Simulation summary

With WC, we obtain for VNi2Si2 (space group I4/mmm) a formation energy of -0.44 eV per atom.

When unstrained Ca3 O1 Si1 (Pnma) is measured, the volume is 20.98 Å³/atom (diffraction). With r2SCAN, we obtain for Ca3 O1 Si1 (space group Imma) (biaxially strained by -4.5% in the (010) plane) a volume of 19.4 Å³ per atom.

Calculations on calcium scandium oxide (space group Pnma) (uniaxial [010] strain of +1.5%) with PBEsol yield an electron effective mass of 0.97 electron masses.

Experimentally, C10H16N4O4 (P21/c) has a volume of 9.21 Å³/atom (150 K, diffraction). With r²SCAN+D3(BJ), we obtain for C10H16N4O4 (space group P21/c) a volume of 9.1 Å³ per atom.

Calculations on RuAuNi4Si6 (space group Pmm2) with r2SCAN yield a density of states within about 0.4 eV of the Fermi level of 0.279 states/eV per atom, a shear modulus (Hill average) of 80.48 GPa, a Young's modulus (Hill average) of 209.6 GPa, a Poisson's ratio (Hill average) of 0.302, a longitudinal speed of sound in a polycrystal of 6.040 km/s and a transverse speed of sound in a polycrystal of 3.215 km/s.

Calculations on Rb2SiSb2 (space group Ibam) (+0.5% biaxial strain in the (010) plane) with PBEsol yield a computed smallest direct gap of 0.745 eV.

With SevenNet-l3i5+D3(BJ) (machine-learned potential), we obtain for the magnesium mercury zinc telluride MgHg4Zn2Te7 (space group Imm2) a formation energy of -0.28 eV per atom.

Calculations on BaSrPb2S4 (space group P2/m) (on the lattice of BaSrPb2Se4) with PET-MAD-S 1.6 (machine-learned potential) yield a bulk modulus of 34 GPa.

With PBEsol, we obtain for U2RhCd8 (space group P4/mmm) a density of states within about 0.4 eV of the Fermi level of 1.116 states/eV per atom.

Calculations on NbZrB2 (space group Amm2) with OFR2 yield a density of states within about 0.2 eV of the Fermi level of 0.363 states/eV per atom and a mean Fermi velocity of 4.916 10⁵ m/s.

Calculations on the Zr-Pd compound Zr2Pd7 (space group C2/m) with r2SCAN yield a density of states within about 0.2 eV of the Fermi level of 0.523 states/eV per atom.

Calculations on the molybdenum tin platinum telluride MoSnPtTe6 (space group Cm) with r2SCAN yield a mean distance from the Mo site to its 6 nearest neighbours of 2.752 Å.

With PBEsol, we obtain for the Fe-Co-Ni compound FeCo10Ni (space group Pmm2) (under 5 GPa) a magnetic moment of 1.56 μB per atom.

Calculations on Al3 As6 In4 Sb1 (space group R3m) with SOGGA yield a volume of 26.5 Å³ per atom.

With MVS, we obtain for Pd3Co2In2 (space group C2/m) (+3% biaxial strain in the (100) plane) a spin polarisation near the Fermi level of -58.29 % and a largest spin moment on one atom of 2.003 μB.

With r2SCAN, we obtain for the Ta-Co-Ni-Ga compound TaCoNiGa (space group F-43m) (cell parameters taken from TaCoNiAl) a mean distance to the nearest neighbour of 2.560 Å and a mean distance from the Ga site to its 8 nearest neighbours of 2.560 Å.

With PBEsol+DMFT, we obtain for the hafnium titanium phosphide HfTi2P4 (space group Immm) a largest lasting moment of a d shell in the paramagnet of 0.128 μB, a largest instantaneous moment of a d shell of 1.601 μB and a mass enhancement of the quasiparticles of 1.103.

With HSE06, we obtain for the lithium magnesium cadmium antimonide Li2MgCdSb2 (space group P-4m2) (cell parameters taken from Li2MgCdBi2) a computed smallest direct gap of 1.304 eV and a hole mass (harmonic mean over directions) of 0.189 m_e.

As measured, BaMgF4 (Cmc21) has a volume of 14.44 Å³/atom (100 K, diffraction). With r2SCAN, we obtain for barium magnesium tetrafluoride (space group Cmcm) a volume of 14.1 Å³ per atom.

Calculations on Au2 Ge7 La4 Ni6 Si1 (space group I-42m) with r²SCAN+rVV10 yield a volume of 17.6 Å³ per atom.

With PBEsol, we obtain for the Ca-Au-Ga compound CaAuGa6 (space group P4/mmm) (under 5 GPa) a density of states within about 0.2 eV of the Fermi level of 0.227 states/eV per atom.

Calculations on Ag2 Ge1 Si1 Te4 (space group Fmm2) (uniaxial [001] strain of +2%) with HSE12s yield a computed smallest direct gap of 0.647 eV.

With r2SCAN, we obtain for the Co-Pd compound Co7Pd (space group P-6m2) (biaxially strained by +0.5% in the (10-10) plane) a density of states within about 0.2 eV of the Fermi level of 0.779 states/eV per atom, a spin polarisation near the Fermi level of -68.27 % and a largest spin moment on one atom of 1.896 μB.

Calculations on Al2 F10 Ge1 Pb1 (space group C2) with PBEsol yield a computed smallest direct gap of 4.791 eV.

Calculations on the Cd-Cu compound Cd6Cu (space group R-3) with PBEsol+SOC yield a density of states within about 0.2 eV of the Fermi level of 0.292 states/eV per atom.

Calculations on HfZr2VN4 (space group Cm) with HSE06 (remark: doubtful: it includes the strain energy of another functional's geometry) yield a formation energy of -1.71 eV per atom.

Calculations on the hafnium titanium nickel antimonide HfTi2Ni4Sb4 (space group Ama2) with PBEsol+DMFT yield a largest lasting moment of a d shell in the paramagnet of 0.037 μB and a largest instantaneous moment of a d shell of 1.629 μB.

With optB88-vdW, we obtain for CSe2 (space group P42/mnm) a volume of 30.1 Å³ per atom.

With PBEsol, we obtain for MgMnSe2 (space group P-4m2) (+2% biaxial strain in the (001) plane, other dimensions held) a magnetic moment of 1.25 μB per atom.

With HSE06, we obtain for the cadmium zirconium selenide CdZr3Se (space group Cmcm) a density of states within about 0.2 eV of the Fermi level of 0.536 states/eV per atom.

Calculations on MgNiPt3S5O3 (space group Cm) with r²SCAN+rVV10 yield a volume of 16.4 Å³ per atom.

Calculations on the gallium selenide GaSe2 (space group P1) (uniaxial [100] strain of +1.6%) with HSE06 yield a computed band gap of 1.54 eV.